Calculated properties

According to r2SCAN+rVV10, HfPd2Te2 [I-42d, no. 122] has an average volume per atom of 24.4 Å³ per atom.
At the r2SCAN+rVV10 level, lithium tetrafluoroaurate [Ibam, no. 72] shows an average volume per atom of 12.3 Å³ per atom. As measured, LiAuF4 (C2/c) has a volume of 12.22 Å³/atom (diffraction).
According to r²SCAN, AgLa6Mg2 [P-62m, no. 189] has an average volume per atom of 32.3 Å³ per atom.
At the r²SCAN level, double perovskite Ba2O6SbY [Fm-3m, no. 225] shows an average volume per atom of 15.0 Å³ per atom.
According to HSE06+D3, monoclinic silver(I) carbonate has an average volume per atom of 12.4 Å³ per atom. As measured, Ag2CO3 (P21/m) has a volume of 12.57 Å³/atom (diffraction).
At the r2SCAN+rVV10 level, LiN3Th2 [Immm, no. 71] shows an average volume per atom of 14.4 Å³ per atom.
At the r2SCAN+rVV10 level, Bi2Li [P4/mmm, no. 123] shows an average volume per atom of 26.8 Å³ per atom.
According to r²SCAN, CoH5KRb [Pmmm, no. 47] has an average volume per atom of 15.1 Å³ per atom.
According to r²SCAN, HgPb2 [I4/mmm, no. 139] has an average volume per atom of 28.9 Å³ per atom.
According to r2SCAN+rVV10, cubic CsSnCl3 [Pm-3m] has an average volume per atom of 33.7 Å³ per atom. Experimentally, it has a volume of 33.35 Å³/atom (diffraction).
According to r²SCAN, BC5Cs [Amm2, no. 38] has an average volume per atom of 14.4 Å³ per atom.
At the r2SCAN+rVV10 level, AgAsCl6Na2 [R3, no. 146] shows an average volume per atom of 23.7 Å³ per atom.
At the r²SCAN level, Pt2Zn [I4/mmm, no. 139] shows an average volume per atom of 14.5 Å³ per atom.
According to HSE, scheelite-type F4SrZn has an average volume per atom of 14.7 Å³ per atom. In the lab, F4SrZn (I41/a) shows a volume of 14.42 Å³/atom (diffraction).
At the r2SCAN+rVV10 level, HfN2Sr [P6_3/mmc, no. 194] shows an average volume per atom of 14.1 Å³ per atom.
According to rev-vdW-DF2, NbMoTe4 [Pm] has an average volume per atom of 25.7 Å³ per atom.
At the r2SCAN+rVV10 level, BiNaTe2 [R-3m, no. 166] shows an average volume per atom of 32.3 Å³ per atom.
At the r²SCAN level, NbCo2Si2 [I4/mmm] shows an average volume per atom of 12.6 Å³ per atom.
At the r2SCAN+rVV10 level, KTe6Zr2 [Immm, no. 71] shows an average volume per atom of 31.2 Å³ per atom.
According to r²SCAN, AlVO4 [Imma] has an average volume per atom of 9.5 Å³ per atom.
At the r²SCAN level, CuSeTe [P3m1, no. 156] shows an average volume per atom of 20.9 Å³ per atom.
According to r²SCAN, Be2Ga2Te5 [C2] has an average volume per atom of 27.7 Å³ per atom.
According to r²SCAN, half-Heusler CuMgSb has an average volume per atom of 19.7 Å³ per atom. As measured, it has a volume of 19.55 Å³/atom (diffraction).
At the HSE level, Mg3TiCO3 [P4/mmm] shows an average volume per atom of 9.6 Å³ per atom.
At the r2SCAN+rVV10 level, Na2TlSbSe3 [P213] shows an average volume per atom of 27.9 Å³ per atom.
At the r²SCAN level, double perovskite LiO6ReSr2 [I4/m, no. 87] shows an average volume per atom of 12.2 Å³ per atom.
According to r²SCAN, CaGaHg [P-6m2, no. 187] has an average volume per atom of 23.2 Å³ per atom.
According to r²SCAN, F13Na14 [Fm-3m, no. 225] has an average volume per atom of 12.8 Å³ per atom.
At the HSE level, sodium aurate [Pmna, no. 53] shows an average volume per atom of 13.6 Å³ per atom.
According to r2SCAN+rVV10, Br5GaSn2 [P2_1/c, no. 14] has an average volume per atom of 31.8 Å³ per atom.
According to r²SCAN, Li2O3V [C2/m, no. 12] has an average volume per atom of 8.5 Å³ per atom.
At the r²SCAN level, LiO8Sb3 [P2_1/c, no. 14] shows an average volume per atom of 11.3 Å³ per atom. When LiO8Sb3 (P21/c) is measured, the volume is 11.20 Å³/atom (diffraction).